DFT results

compound, space group, functional, result, experiment
Hg5Se, "C2/m, no. 12", r²SCAN+rVV10, magnetic moment 0.00 μB/atom, -
TlNa3O2, "Pnma, no. 62", r²SCAN, formation energy -1.25 eV/atom, -
Ag2BaO2, "I41/amd, no. 141", "full matrix elements in PBEsol, on HSE06's bands", electron mobility from full matrix elements 14 cm²/(V s); hole mobility from full matrix elements 7 cm²/(V s), -
AgFeV2O7, P-1, r²SCAN+U, volume 12.9 Å³/atom, "volume 12.93 Å³/atom (293 K, diffraction)"
NiAsO3, "P1, no. 1", r²SCAN+U, volume 12.0 Å³/atom, -
AgTlS(201) surface, "Pnma, no. 62", r²SCAN, surface energy 0.29 J/m2, -
ordered Mg0.5Hg0.5O, "R-3m, no. 166", "r²SCAN, on the structure from r²SCAN", electronic permittivity in r2SCAN 4.84, -
NbYN2(10-11) surface, "P63/mmc, no. 194", r²SCAN, work function 3.09 eV, -
Y3RhSi3, C2/m, r²SCAN, volume 20.2 Å³/atom, -
ordered AgIn0.5Ga0.5TeSe, "C2, no. 5", r²SCAN+rVV10, theoretical band gap 0.63 eV, -
ZnGeTeO6(0001) surface, "P312, no. 149", r²SCAN, surface energy 0.60 J/m2, -
Sn2Ni2ZrSc, "R3m, no. 160", r²SCAN, formation energy -0.69 eV/atom, -
Mg4Zr3, I4/mmm, r²SCAN, shear modulus 34 GPa; Young's modulus 85 GPa, -
Y3Pd2In3, P-62m, r²SCAN, magnetic moment 0.00 μB/atom, -
InRhEr(11-21) surface, "P-62m, no. 189", r²SCAN, surface energy 1.19 J/m2, -
RbScF4, Cmcm, HSE, theoretical band gap 8.55 eV, -